Compound  Symmetry  Case  Theory  Remark  Result  experiment
cubic perovskite SrVO₃  -  -0.5% biaxial strain in the (111) plane  PBE  -  DOS within ~0.2 eV of E_F 0.306 states/eV per atom; max. atomic spin moment m_s 0.001 Bohr magnetons  -
In2GaAl3N6  Cm  -  PET-OMat-S (machine-learned potential)  -  heat of formation -0.7 eV atom⁻¹  -
AlWN2  Imm2  -  PET-OMat-S (machine-learned potential)  without LO-TO splitting  top zone-centre optical mode 671 cm⁻¹  -
LiCuIn2Te4  I-4  +3% biaxial strain in the (001) plane, other dimensions held  optB88-vdW  -  CBM effective mass 0.08 m_0  -
Na3ScF6  Fm-3m  -  PBEsol  -  mean atomic volume 14 Å³ per atom  Na3ScF6 (P21/c): volume 13.20 Å³/atom (diffraction)
In₃Al₄P₃As₄  R3m  +1.6% biaxial strain in the (0001) plane  PET-OMAD-S+D3(BJ) (machine-learned potential)  -  mean atomic volume 24 Å³ per atom  -
NaSr₂Ta₃O₁₀  P4/mmm  -  SevenNet-l3i5+D3(BJ) (machine-learned potential)  -  lowest ω_opt(Γ) (< 0 if imaginary) -95.11 cm⁻¹  -
PbRu₂ZrO₆  P4/mmm  -  PBEsol  -  magnetization M 0.1 μ_B/atom  -